PBEsol run on Pt2SiGe2 (Cm, #8) finished: density = 10.34 g/cm³, mean distance to the nearest neighbour = 2.401 Å, lattice constant a = 17.74 Å, lattice constant b = 3.815 Å, lattice constant c = 5.351 Å, β of the conventional cell = 91.02 °
r2SCAN run on Ta2Ti3VC3 (P3m1) finished: density = 8.420 g/cm³, mean distance to the nearest neighbour = 2.117 Å, lattice constant a = 3.046 Å, lattice constant c = 14.54 Å, mean distance from the Ti site to its 3 nearest neighbours = 2.120 Å
PBEsol run on NiZnF4 (I-4) finished: density = 3.208 g/cm³, mean distance to the nearest neighbour = 1.892 Å, lattice constant a = 6.013 Å, lattice constant c = 5.729 Å, mean distance from the Ni site to its 4 nearest neighbours = 1.889 Å
r2SCAN run on Ga4Al2N5Sb (P3m1) finished: density = 5.271 g/cm³, mean distance to the nearest neighbour = 1.994 Å, lattice constant a = 3.153 Å, lattice constant c = 19.20 Å, mean distance from the N site to its 4 nearest neighbours = 1.934 Å
r2SCAN run on KLaTe2 (R-3m, #166) finished: density = 4.577 g/cm³, mean distance to the nearest neighbour = 3.331 Å, lattice constant a = 4.716 Å, lattice constant c = 24.48 Å, mean distance from the K site to its 6 nearest neighbours = 3.564 Å; vs measured: a = 4.666, c = 24.411 Å (diffraction)
r2SCAN run on Pb5HgSe4Te2 (P-6m2, #187) finished: density = 6.719 g/cm³, mean distance to the nearest neighbour = 2.974 Å, lattice constant a = 5.288 Å, lattice constant c = 18.44 Å, mean distance from the Pb site to its 4 nearest neighbours = 3.039 Å
r2SCAN run on BaSr2Ca3Si2Cl4 (C2, #5) finished: density = 2.914 g/cm³, mean distance to the nearest neighbour = 2.968 Å, lattice constant a = 7.574 Å, lattice constant b = 13.18 Å, lattice constant c = 7.564 Å, β of the conventional cell = 107.9 °
r2SCAN run on Ga3BN4 (Cm) finished: density = 5.744 g/cm³, mean distance to the nearest neighbour = 1.757 Å, lattice constant a = 11.14 Å, lattice constant b = 3.049 Å, lattice constant c = 5.273 Å, β of the conventional cell = 117.0 °
r2SCAN+D3(BJ) run on rock-salt MgSe (Fm-3m, #225) finished: density = 4.274 g/cm³, mean distance to the nearest neighbour = 2.717 Å, lattice constant a = 5.435 Å, mean distance from the Mg site to its 2 nearest neighbours = 2.717 Å; vs measured: density = 4.21 g/cm³ (rock salt), a = 5.45 Å (rock-salt, 298 K)
r2SCAN run on Hf3PtZn2 (P-3m1, #164) finished: density = 13.31 g/cm³, mean distance to the nearest neighbour = 2.813 Å, lattice constant a = 4.680 Å, lattice constant c = 5.667 Å, mean distance from the Hf site to its first shell of neighbours = 3.004 Å
r2SCAN run on V3GaN (Cmcm) finished: density = 6.686 g/cm³, mean distance to the nearest neighbour = 2.103 Å, lattice constant a = 2.965 Å, lattice constant b = 10.14 Å, lattice constant c = 7.818 Å, mean distance from V to its 2 nearest neighbours = 1.989 Å
r2SCAN run on HfMoSi (Ima2, #46) finished: density = 10.28 g/cm³, mean distance to the nearest neighbour = 2.607 Å, lattice constant a = 5.080 Å, lattice constant b = 6.267 Å, lattice constant c = 6.141 Å, mean distance from the Mo site to its 4 nearest neighbours = 2.613 Å